Simulation summary

The reaction [C6H17N2Si]* + Hf(MeCp)2Me(OMe) → Me* + [C6H17N2Si]Hf(MeCp)2(OMe)* (Hf(MeCp)2Me(OMe) = methoxo(methyl)bis(methylcyclopentadienyl)hafnium) at a full inhibitor layer of bis(dimethylamino)dimethylsilane (bound by SiMe2(NMe2)2 → SiC6H17N2* + ½ H2; 1.9 per nm²) on clean Ru(0001) (1.57 nm² periodic slab model) was studied in rev-vdW-DF2//r²SCAN+rVV10 (remark: not checked against measurements; an unconfirmed saddle), where its transition-state energy (relative to the separated reactants) equals 1.32 eV and its activation barrier (from the adsorbed state) equals 2.02 eV.
C diffusion into the Ir(100) surface (1.7 C nm⁻², initial state: lowest-energy site ≤ 2.15 Å deep, final state: lowest-energy site 2.15–4.3 Å deep) was studied in RPBE on rescaled rev-vdW-DF2 geometries (remark: the real surface reconstructs, unlike this one), where its overall barrier (without zero-point energy) equals 1.73 eV.
Within PBE0-D3(BJ) on r²SCAN+rVV10 geometries, the reaction Si-O + NH3 → Si-NH2 + H-O of one molecule with one Si-O bond in H-free amorphous silicon oxycarbide with 9 at.% C (Si₄₂C₁₀O₆₄ model) (for cleavage of one 1.67 Å bond selected for a low transition-state energy, where the attacked Si has 4 O neighbors and the departing O has 2 Si neighbors, with an Si–O–Si angle of 158°) (remark: the same calculation in r2SCAN+rVV10 missed its lab check on reaction energies; the glass is a bond-switching model) is found to have a reaction energy (from the free gas and the empty glass, negative if favourable) of -0.81 eV.
Within r²SCAN ΔSCF, Sb on Si's site next to interstitial C in diamond cubic Si [Fd-3m] (charge +1, atom: Sb with 4 Si at 2.57 to 2.69 Å, part of the defect) (remark: such values missed their lab check, which had only other elements; one k-point can split like atoms by about 0.3 eV) is found to have a core-level Sb 3d binding-energy shift (relative to Sb on Si's site at charge +1) of -0.08 eV, an initial-state part of the Sb 3d shift (relative to Sb on Si's site at charge +1) of -0.03 eV and a final-state (screening) part of the Sb 3d shift (relative to Sb on Si's site at charge +1) of -0.05 eV.
Within r²SCAN+rVV10, NF3 adsorbed on bare Cu(111) (coverage 1.14 per nm², reacted: split into NF (on Cu) and 2 × F (on Cu), 2 F-N bonds opened) (remark: this method missed its lab check; other products may be lower) is found to have a reactive adsorption energy from the gas (negative if exothermic) of -4.69 eV.
Within r²SCAN+rVV10, the reaction MoOF4 → MoF4* + O* on clean Pt(111) (1.07 nm² periodic slab model) (remark: not checked against measurements; its electronic state is in doubt) is found to have a reaction energy (from the separated reactants to the adsorbed products) of -0.17 eV.
Within r²SCAN ΔSCF on r²SCAN+rVV10 geometries, a surface Ga atom (bonded to 4 O, and to O of the adsorbate; 2.6 Å below the adsorbate-free surface's top heavy atom) beside intact adsorbed H2O on a-InGaZnO₄ functionalized with OH at 6.9 groups/nm² (surface coverage 0.86 nm⁻²) (remark: its lab check passed, but had no case like this; one small patch, and a learned potential made the glass; the surface is metastable, as it has a lower form; its calibration, in a metal, may not carry over) is found to have a core-level Ga 2p3/2 binding energy (from the vacuum level of the adsorbate-free surface, calibrated to one measured line) of 1122.23 eV.
Within ωB97M-V without VV10//ωB97X-D3(BJ), gaseous tBu (name: tert-butyl radical) (remark: not checked against measurements) is found to have a mean static electronic polarizability of 8.14 Å³.
Within r²SCAN+rVV10, one H2 molecule on free-standing monolayer 1H-WSe2 with one Se vacancy in the upper face (remark: r2SCAN+rVV10 missed its lab check on the few such cases measured; the molecule can also react with the sheet) is found to have an adsorption energy (in its physisorption well on the upper side, negative if bound) of -0.076 eV.
In experiments on RuAl (Pm-3m), the volume is 13.39 Å³/atom (diffraction). ruthenium aluminide (RuAl) [Pm3̄m, No. 221] (structure type: CsCl) was studied in RPBE, where its volume equals 13.8 Å³/atom.
the gas-phase dissociation CH2(SiMe3)2 → (CH3)3SiCHSi(CH3)3 + H (parent molecule: bis(trimethylsilyl)methane) was studied in CCSD(T)//ωB97X-D3(BJ) (remark: not checked against measurements), where its bond dissociation energy at 0 K equals 4.18 eV.
polar orthorhombic (Pca21) Hf0.5Zr0.5O2 with Al on 6.25% of the cation sites and compensating vacancies on 1.56% of the O sites ((001) film at 0% biaxial strain, one quasi-random Hf15Zr15Al2O63 cell, uniform polarization reversal through the tetragonal structure) was studied in LDA (remark: the same calculation in r2SCAN+rVV10 missed its lab check; the tetragonal structure is distorted; real films switch at far lower fields), where its intrinsic coercive field from the path's steepest slope (forward) equals 8.4 MV/cm and its intrinsic coercive field from the path's steepest slope (backward) equals 5.6 MV/cm.